First-principles data

Calculations on a film, in (010) orientation, of NbW$_{2}$TiO$_{8}$ (slab thickness of about 10 Å, indexed in the ordered cell, O atoms nearest the surface replaced with Se) with optPBE-vdW yield a work function Φ of 4.92 eV.

Calculations on KLiPdCl6 in P312 with HSE06 hybrid DFT yield an atomic volume of 27.3 Å^3/atom.

Calculations on the (11-20) surface of CoPtNi3 in R3m (7.7 Å film) with DFT-LDA yield a near-Fermi-level density of states (DOS, window half-width ≈ 0.2 eV) of 1.571 states/eV per atom, a spin polarization P close to the Fermi level of -71.51 % and a maximum atom-resolved spin moment of 1.915 Bohr magnetons.

With WC, we obtain for Sb$_{4}$SiSe$_{4}$S$_{4}$ in Imm2 a ΔH$_{f}$ of -0.34 eV atom⁻¹.

Calculations on ordered Mg$_{0.5}$Hg$_{0.5}$S in I$\bar{4}$2d with r2SCAN meta-GGA yield a lattice parameter a of 5.773 Å and a unit cell dimension c of 11.63 Å.

With DFT (PBEsol), we obtain for ScAsTe in Pnma (remark: doubtful: the gap is so narrow that the bands may be crossed or inverted) a computed bandgap of 0.10 eV.

With DFT (PBEsol), we obtain for a neutral Sn-site vacancy in Sn$_{2}$Cs$_{2}$O$_{3}$ in R$\bar{3}$m (28-atom cell, μ$_{i}$ = μ$_{i}$(pure element)) a defect formation energy of 3.77 eV.

Calculations on a Co atom occupying a Ge lattice site in thortveitite-type scandium digermanate (1 of 8 replaced) with DFT (PBEsol) yield a net magnetic moment of the simulation cell (spin only) of 5 Bohr magnetons and a maximum atom-resolved spin moment of 2.921 Bohr magnetons.

With r2SCAN meta-GGA, we obtain for the (100) surface of GdPt2Si2 in P4/nmm (8.3 Å film) a near-Fermi-level density of states (DOS, window half-width ≈ 0.2 eV) of 0.304 states/eV per atom, a spin polarization P close to the Fermi level of 15.22 % and a maximum atom-resolved spin moment of 6.813 Bohr magnetons.

With r2SCAN+D3(BJ), we obtain for iron germanium telluride in P6$_{3}$/mmc a near-Fermi-level density of states (DOS, window half-width ≈ 0.4 eV) of 0.498 states/eV per atom, a spin polarization P close to the Fermi level of -0.64 % and a maximum atom-resolved spin moment of 2.814 Bohr magnetons. As measured, it has an ordered moment of 1.625 μB (for Fe, saturation moment per Fe at 0 K).

With r2SCAN meta-GGA, we obtain for Mg3Zn5Se4Te4 in Pm a lattice parameter a of 10.11 Å, a b lattice parameter of 4.248 Å and a unit cell dimension c of 10.12 Å.

With HSE06 hybrid DFT, we obtain for Ga$_{2}$NiCa in Cmcm a near-Fermi-level density of states (DOS, window half-width ≈ 0.2 eV) of 0.361 states/eV per atom.

Calculations on a Se atom occupying a Te lattice site in La$_{4}$SbAs$_{2}$Te in P2/m (1 of 4 replaced) with optB88-vdW yield a near-Fermi-level density of states (DOS, window half-width ≈ 0.4 eV) of 0.293 states/eV per atom.

With r2SCAN meta-GGA, we obtain for ordered Ta$_{5}$Mo$_{0.5}$W$_{0.5}$Co$_{4}$ in I4/mmm a calculated density of 14.58 g/cc, a ⟨d$_{NN}$⟩ of 2.660 Å, a lattice parameter a of 4.494 Å, a unit cell dimension c of 28.88 Å, an average distance d$_{avg}$ from Mo to the 14 nearest atoms of 2.914 Å and an average distance d$_{avg}$ from W to the 14 nearest atoms of 2.914 Å.

With HSE06 hybrid DFT, we obtain for SnAuAg in F$\bar{4}$3m (remark: doubtful: it includes the strain energy of another functional's geometry) a ΔH$_{f}$ of -0.05 eV atom⁻¹.

With DFT (PBEsol), we obtain for a P atom occupying a S lattice site in GaCuMg$_{2}$S$_{4}$ in I$\bar{4}$2m (1 of 16 replaced) (remark: doubtful) a substitution energy E$_{sub}$ of 2.36 eV.

Calculations on vanadium digermanide in Fmmm with DFT (PBEsol) yield a near-Fermi-level density of states (DOS, window half-width ≈ 0.4 eV) of 0.473 states/eV per atom.

Calculations on Hf substituting for Ti in γ-TiAl in P4/mmm (1 in 16) with SOGGA yield a near-Fermi-level density of states (DOS, window half-width ≈ 0.4 eV) of 0.892 states/eV per atom.

Calculations on the (0001) Al$_{4}$Cu surface in R$\bar{3}$m (11.1 Å slab) with HSE06 hybrid DFT yield a work function Φ of 3.95 eV.

With HSE06 hybrid DFT, we obtain for a S atom occupying an O lattice site in disodium peroxide in P6$_{3}$/mmc (1 of 16 replaced) (remark: doubtful: it includes the strain energy of another functional's geometry) a substitution energy E$_{sub}$ of 0.60 eV.

With DFT (PBEsol), we obtain for a neutral Cl-site vacancy (next to 1 Mn) in MnTl$_{2}$NaCl$_{6}$ in I4/m (cell size N$_{atoms}$ = 30) a net magnetic moment of the simulation cell (spin only) of 13 Bohr magnetons and a maximum atom-resolved spin moment of 3.932 Bohr magnetons.

With DFT (PBEsol), we obtain for neutral antisite Mn on the N sublattice in InMn$_{2}$CrN in Cmmm (cell size N$_{atoms}$ = 30) (remark: doubtful) a mean radial displacement of the defect's first coordination shell (positive outward) of 0.189 Å and a largest displacement of a host atom of 0.357 Å.

Calculations on Ga substituting for Au in purple plague (AuAl2) in Fm-3m (5% Ga) with DFT (PBEsol) yield a near-Fermi-level density of states (DOS, window half-width ≈ 0.4 eV) of 0.278 states/eV per atom.

With HSE06 hybrid DFT, we obtain for Sr$_{3}$SSe$_{2}$ in P$\bar{3}$m1 a ΔH$_{f}$ of -2.28 eV atom⁻¹.